compound & space group & system & lab value & method & volume [Å³ per atom] \\
\hline
Nb$_{11}$Ru & Immm & - & - & r2SCAN & 17.5 \\
Al$_4$CdIr$_4$Mg$_3$Rh$_4$ & P$\bar{4}$3m & - & - & PBEsol & 14.0 \\
BiFeNbO$_6$Sr & R3 & - & - & mBEEF & 13.6 \\
CaCd$_2$S$_3$ & C2/m & - & - & PET-OMat-S (machine-learned potential) & 21.7 \\
GaAlS2 & P-6m2 & - & - & vdW-DF-C09 & 21.3 \\
CrPd$_5$Te & P4/mmm & at 4 GPa & - & PBEsol & 16.0 \\
C$_{14}$H$_4$O$_{12}$ & P$\bar{1}$ & - & - & r²SCAN+D3(BJ) & 10.2 \\
β-Ga$_2$Se$_3$ & Cc & -1% uniaxial deformation along [001] & unstrained Ga2Se3 (Cc): volume = 24.56 Å³/atom (diffraction) & PBEsol & 24.3 \\